calcite-type FeBO₃ (R-3c) was studied in DFT (r2SCAN), where its maximum on-site magnetic moment equals 3.94 Bohr magnetons, its saturation magnetisation μ_0M_s equals 0.00 T and its magnetic energy difference ΔE = E_other − EFM (lowest-energy other order) equals -165 meV per magnetic atom. In the lab, it shows an ordered moment of 4.7 μB (for Fe, at 77 K) and a saturation magnetisation of 0.0115 T (300 K, weak ferromagnetic moment).